{"formula": "InSb2S4Cl", "sg": "C2/m, No. 12", "measured": "a = 19.877, b = 3.852, c = 11.484 Å (293 K, X-ray diffraction, on the paper's own axes)", "xc": "revPBE", "remark": "it relaxed far from the starting structure", "lattice parameter a [Å]": 23.259, "b lattice parameter [Å]": 3.913, "unit-cell parameter c [Å]": 15.447, "lattice parameter β [deg]": 129.50}
{"formula": "NaInSe2", "sg": "R-3m, No. 166", "measured": "a = 3.972, c = 20.89 Å (CsCl2I type)", "xc": "RPBE", "lattice parameter a [Å]": 4.090, "unit-cell parameter c [Å]": 21.515}
{"formula": "hexagonal close-packed Ti", "measured": "a = 2.95, c = 4.683 Å (293 K)", "xc": "MS2", "lattice parameter a [Å]": 2.928, "unit-cell parameter c [Å]": 4.631}
{"formula": "HgIn2S4", "sg": "Fd-3m", "measured": "a = 10.83 Å (spinel)", "xc": "SCAN", "lattice parameter a [Å]": 10.911}
{"formula": "TaNi3", "sg": "P21/m", "measured": "a = 4.532, b = 5.125, c = 8.632 Å (quoted cell, on the paper's own axes)", "xc": "optB86b-vdW", "lattice parameter a [Å]": 4.512, "b lattice parameter [Å]": 5.089, "unit-cell parameter c [Å]": 8.588, "lattice parameter β [deg]": 100.80}
{"formula": "SnGeS3", "sg": "P2_1/c, No. 14", "measured": "b = 10.22, c = 6.873 Å (on the paper's own axes)", "xc": "DFT-r2SCAN", "lattice parameter a [Å]": 7.561, "b lattice parameter [Å]": 10.712, "unit-cell parameter c [Å]": 6.862, "lattice parameter β [deg]": 105.96}
{"formula": "rock-salt PrAs", "measured": "a = 6.01 Å (NaCl type, 298 K)", "xc": "optB88-vdW", "lattice parameter a [Å]": 6.078}
{"formula": "CaB6", "sg": "Pm-3m, No. 221", "measured": "a = 4.15 Å (CaB6 type (D21))", "xc": "AM05", "lattice parameter a [Å]": 4.128}
{"formula": "monoclinic GaTe", "measured": "a = 17.404, b = 4.077, c = 10.456 Å (on the paper's own axes)", "xc": "r2SCANh", "lattice parameter a [Å]": 18.260, "b lattice parameter [Å]": 4.090, "unit-cell parameter c [Å]": 10.820, "lattice parameter β [deg]": 107.77}
{"formula": "cubic LaH2", "measured": "a = 5.669 Å (X-ray powder camera)", "xc": "DFT-HSE06", "lattice parameter a [Å]": 5.653}
{"formula": "LaAgSb2", "sg": "P4/nmm, No. 129", "measured": "a = 4.39, c = 10.84 Å (tetragonal high-temperature phase)", "xc": "DFT (LDA)", "lattice parameter a [Å]": 4.344, "unit-cell parameter c [Å]": 10.546}
{"formula": "C15 YIr2", "sg": "Fd-3m", "measured": "a = 7.518 Å (C15)", "xc": "DFT-r2SCAN", "lattice parameter a [Å]": 7.539}
{"formula": "CaMg2", "sg": "P6_3/mmc, No. 194", "measured": "a = 6.22, c = 10.1 Å (MgZn2 type (C14))", "xc": "r2SCAN0", "lattice parameter a [Å]": 6.210, "unit-cell parameter c [Å]": 10.252}
{"formula": "cubanite (CuFe2S3)", "sg": "Pnma, No. 62", "measured": "a = 6.234, b = 11.12, c = 6.468 Å (X-ray focusing powder camera, on the paper's own axes)", "xc": "revPBE", "lattice parameter a [Å]": 6.311, "b lattice parameter [Å]": 11.083, "unit-cell parameter c [Å]": 6.435}
{"formula": "Fe2VSn", "sg": "Fm-3m", "measured": "a = 5.959 Å (diffraction)", "xc": "revPBE", "lattice parameter a [Å]": 6.061}
{"formula": "monoclinic Li2ZrO3", "sg": "C2/c, No. 15", "measured": "a = 5.422, b = 9.022, c = 5.419 Å (neutron powder diffraction, on the paper's own axes)", "xc": "BEEF-vdW", "lattice parameter a [Å]": 5.448, "b lattice parameter [Å]": 9.093, "unit-cell parameter c [Å]": 5.453, "lattice parameter β [deg]": 112.48}